First-principles data

huntite-type LaFe<sub>3</sub>B<sub>4</sub>O<sub>12</sub>, ε<sub>biax</sub> = +1.5% in the (0001) plane by PBEsol (remark: not the ground state) → largest atomic spin magnetic moment 4.056 μ_B, strain energy E<sub>s</sub> 4.719 meV per atom, direction-averaged in-plane stress σ<sub>ip</sub> (positive for tension) 5.133 GPa
chromium manganese oxide (CrMnO<sub>4</sub>) in Cmmm by HSE06 → largest atomic spin magnetic moment 2.870 μ_B
rubidium thallium chromium fluoride (Rb<sub>2</sub>TlCr<sub>3</sub>F<sub>12</sub>) in R-3m by PBE+U → largest atomic spin magnetic moment 2.900 μ_B
scandium chromium aluminum germanide (ScCr<sub>6</sub>AlGe<sub>5</sub>) in P-6m2 by PBE → largest atomic spin magnetic moment 0.000 μ_B
barium vanadium aluminum oxide (Ba<sub>3</sub>VAlO<sub>6</sub>) in C2/c by PBE+U → largest atomic spin magnetic moment 1.860 μ_B
Au<sub>2</sub>CoGeO<sub>4</sub> in Pc by PBE+U → largest atomic spin magnetic moment 2.690 μ_B
hafnium niobium titanium oxide (Hf<sub>2</sub>NbTiO<sub>8</sub>) in P-4m2 by r2SCAN+rVV10 → largest atomic spin magnetic moment 0.425 μ_B
VIrSn in P21/c by PBE → largest atomic spin magnetic moment 1.600 μ_B
dicobalt silicide in Fm-3m, AFM, alternating (110) planes by r2SCAN → largest atomic spin magnetic moment 0.000 μ_B
CrVO4-type PVO4 in Cmcm, -3.6% uniaxial strain along [100], other dimensions held by PBEsol (remark: not the ground state) → largest atomic spin magnetic moment 1.498 μ_B; vs observed: unstrained PVO4 (Cmcm): ordered moment 0.8 μB (for V, 2 K, neutron powder diffraction)
MnNiC2O6 in R-3, on the lattice of CoNiC2O6 by vdW-DF-cx → largest atomic spin magnetic moment 4.454 μ_B
strontium yttrium cobalt oxide (SrY<sub>2</sub>CoO<sub>5</sub>) in Immm, ferromagnetic by HSE06 → largest atomic spin magnetic moment 2.440 μ_B
Cr<sub>3</sub>Zn<sub>9</sub>Tl intermetallic in Fmm2 by PBE → largest atomic spin magnetic moment 2.780 μ_B
LaCo9P4 in I4/mcm by PBE → largest atomic spin magnetic moment 1.160 μ_B
KRuSn2O6 in P4/mmm by PBEsol → largest atomic spin magnetic moment 3.632 μ_B
Eu<sub>2</sub>Zn<sub>5</sub>In intermetallic in Cmcm by PBE+U → largest atomic spin magnetic moment 6.760 μ_B
Sr<sub>2</sub>GeVO<sub>6</sub> in P-3m1 by BLYP → largest atomic spin magnetic moment 0.924 μ_B
O3-type sodium chromium disulfide, ε<sub>biax</sub> = -3% in the (0001) plane by PBE → largest atomic spin magnetic moment 2.685 μ_B, strain energy E<sub>s</sub> 15.44 meV per atom, direction-averaged in-plane stress σ<sub>ip</sub> (positive for tension) -4.704 GPa; vs observed: unstrained NaCrS2 (O3-type layered, rhombohedral, R-3m): ordered moment 3 μB (for Cr, quoted experimental value)
VWO5 in Pmn21 by LAK → largest atomic spin magnetic moment 0.946 μ_B
InSbNi<sub>2</sub>O<sub>6</sub> in R3 by r2SCAN → largest atomic spin magnetic moment 1.600 μ_B; vs observed: ordered moment 1.89 μB (trigonal corundum-related Ni3TeO6 type, for Ni, 1.7 K, neutron powder diffraction)
WV2MoO10, sheet by PBE → largest atomic spin magnetic moment 0.889 μ_B
niobium molybdenum oxide (NbMoO<sub>5</sub>) in Amm2, ε<sub>biax</sub> = -1.5% in the (001) plane by PBEsol (remark: doubtful) → largest atomic spin magnetic moment 0.200 μ_B
CrCl3 in P3212 by rVV10 → largest atomic spin magnetic moment 2.636 μ_B; vs observed: ordered moment 2.82 μB (for Cr, 4.2 K)
Fe2GaO4 in Imma, -2.4% biaxial strain in the (001) plane by PBE → largest atomic spin magnetic moment 3.281 μ_B, strain energy E<sub>s</sub> 7.237 meV per atom, direction-averaged in-plane stress σ<sub>ip</sub> (positive for tension) -4.696 GPa